1. SiC in P6_3/mmc, #194: non-SCC DFTB (tight binding) volume 11.5 Å³/atom [observed: SiC (51-layer polytype, R3m): volume 10.34 Å³/atom (diffraction)]
2. Si4C3Ge in Cm, -1% uniaxial strain along [001]: PET-OMAD-S (machine-learned potential) volume 12.4 Å³/atom
3. Au2SrSnO4 in P-3m1, #164: MACE-MPA-0 (machine-learned potential) volume 17.8 Å³/atom
4. GaSc3N4 in Pmmm: PET-OMat-S (machine-learned potential) volume 11.2 Å³/atom
5. ZrSeTe in P3m1, #156: rev-vdW-DF2 volume 28.3 Å³/atom
6. AgF2 in P42/mnm: PBE+D3(BJ) volume 15.0 Å³/atom [observed: AgF2 (Pbca): volume 13.59 Å³/atom (diffraction)]
7. fluorite-type PbF2, +2.4% biaxial strain in the (001) plane: PBEsol volume 17.0 Å³/atom [observed: unstrained PbF2 (Fm-3m): volume 17.46 Å³/atom (diffraction)]
8. AlB2-type ZrB2 in P6/mmm: PBEsol volume 10.1 Å³/atom [observed: volume 10.18 Å³/atom (diffraction)]